DFT results

We ran HSE06 hybrid DFT on BaZnF4 [Cmc21] and found that its computed band gap is 7.03 eV.
When beta-MnS [F-43m] is calculated with r2SCANh (remark: in its own antiferromagnetic order), the magnetic moment is 0.00 μB/atom.
In the lab, Nb5Si3 (I4/mcm) shows a formation enthalpy of -451.87 kJ/mol (298 K). We ran LAK on pentaniobium trisilicide (Nb$_5$Si$_3$) [I4/mcm, No. 140] and found that its formation energy is -0.75 eV/atom.
In the lab, Cs2ZnGe3Te8 (P212121) shows a = 8.134, b = 13.114, c = 18.826 Å (293 K, diffraction, on the paper's own axes). We ran B3LYP on Cs2ZnGe3Te8 [P212121] (remark: it relaxed far from the starting structure) and found that its lattice constant a is 8.369 Å, its lattice constant b is 15.443 Å and its lattice constant c is 19.527 Å.
We ran rev-vdW-DF2 on Bi2Ga4O9 [Pbam] and found that its formation energy is -1.76 eV/atom.
In experiments on In2BP3O12 (P63/m), the volume is 12.42 Å³/atom (293 K, diffraction). We ran revTPSS on In$_2$BP$_3$O$_{12}$ [P6$_3$/m, No. 176] and found that its volume is 12.9 Å³/atom.
In the lab, AgAuTe4 (P2/c) shows b = 4.478 Å (X-ray structure refinement, on the paper's own axes). We ran r2SCAN meta-GGA on sylvanite AgAuTe$_4$ and found that its lattice constant a is 9.002 Å, its lattice constant b is 4.615 Å, its lattice constant c is 10.250 Å and its cell angle β is 123.90 degrees.
In the lab, BaTe4O9 (monoclinic) shows a static permittivity of 17.5 (ceramic, microwave). When BaTe$_4$O$_9$ [C2/c, No. 15] is calculated with revPBE+D3, the static dielectric constant is 19.9.
When TiB2 (P6/mmm) is measured, the C33 is 440 GPa (hexagonal, single crystal, 298 K), the C44 is 250 GPa (single crystal) and the C66 is 302.7 GPa (resonant ultrasound spectroscopy). When AlB2-type titanium diboride [P6/mmm, No. 191] is calculated with RPBE, the elastic constant C33 is 429 GPa, the elastic constant C44 is 246 GPa and the elastic constant C66 is 280 GPa.
In experiments on SrO (Fm-3m), the shear modulus is 59 GPa (cubic, polycrystal, 293 K), the Young's modulus is 143 GPa (cubic, 293 K, polycrystal average from single-crystal data), the Poisson's ratio is 0.235 (isotropic average of measured elastic constants), the C11 is 173 GPa and the C12 is 46 GPa (rocksalt). We ran HSEsol on rocksalt strontium oxide [Fm$\bar{3}$m, No. 225] and found that its isotropic shear modulus is 62.7 GPa, its isotropic Young's modulus is 156 GPa, its isotropic Poisson's ratio is 0.241, its elastic constant C11 is 195 GPa, its elastic constant C12 is 53.0 GPa and its elastic constant C13 is 53.0 GPa.
We ran DFT-LDA on cobalt tantalate (CoTa$_2$O$_6$) [P4$_2$/mnm, No. 136] and found that its magnetic moment is 0.33 μB/atom.
Measurements on BaNd2Ti3O10 (P21/m) find a volume of 12.99 Å³/atom (diffraction). When BaNd2Ti3O10 [P21/m] is calculated with r2SCAN0 (remark: it relaxed far from the starting structure), the volume is 12.9 Å³/atom.
Experiment gives BaFeSi4O10 (P4/ncc) a = 7.52, c = 16.08 Å. When gillespite (BaFeSi$_4$O$_{10}$) is calculated with LAK, the lattice constant a is 7.547 Å and the lattice constant c is 16.261 Å.
When HfPtSn (F-43m) is measured, the volume is 20.94 Å³/atom (diffraction). We ran r2SCAN+rVV10 on HfPtSn [F$\bar{4}$3m, No. 216] and found that its volume is 21.1 Å³/atom.
As measured, CuInS2 (I-42d) has a highest zone-centre phonon of 328 cm⁻¹ (infrared spectroscopy). When chalcopyrite copper indium sulfide is calculated with HSEsol (remark: without LO-TO splitting), the highest zone-center phonon is 335 cm-1.
Experimentally, K2ZnSn2Se6 (P4/ncc) has a = 8.151, c = 19.57 Å (293 K, diffraction). When K$_2$ZnSn$_2$Se$_6$ [P4/ncc, No. 130] is calculated with r2SCAN0, the lattice constant a is 8.278 Å and the lattice constant c is 19.640 Å.
Measurements on ZnCO3 (R-3c) find a volume of 9.39 Å³/atom (diffraction). When smithsonite (zinc carbonate) [R$\bar{3}$c, No. 167] is calculated with RPBE, the volume is 10.2 Å³/atom.
In experiments on PbWO4 (I41/a), the band gap is 3.9 eV (scheelite). We ran DD-r2SCANH with spin-orbit coupling on scheelite-type lead tungstate (r²SCAN-relaxed geometry) and found that its computed band gap is 4.92 eV.
Experimentally, ZrCl3 (ZrI3 type) has a formation enthalpy of -710 kJ/mol. When zirconium trichloride (ZrCl$_3$) [P6$_3$/mcm, No. 193] is calculated with rev-vdW-DF2, the formation energy is -1.94 eV/atom.
When half-Heusler TiCoSb [F-43m] is calculated with r2SCAN meta-GGA, the formation energy is -0.66 eV/atom.
Experimentally, CoCO3 (R-3c) has a bulk modulus of 125 GPa. When CoCO3 [R-3c] is calculated with vdW-DF-cx, Reuss's bound, as under hydrostatic pressure, the bulk modulus is 126 GPa.
When cubic Laves phase YRh$_2$ (r²SCAN-relaxed geometry) is calculated with RPA, the cohesive energy is 5.91 eV per atom.
In experiments on AlN (P63mc), the formation enthalpy is -76.1 kcal/mol, or -1.65 eV/atom (298 K, dissociation pressure). When AlN [F-43m] is calculated with revTPSS, the formation energy is -1.42 eV/atom.
We ran PBE+D3 on CsTmZnTe$_3$ [Cmcm, No. 63] (remark: 4f levels left out) and found that its computed least direct gap is 1.33 eV.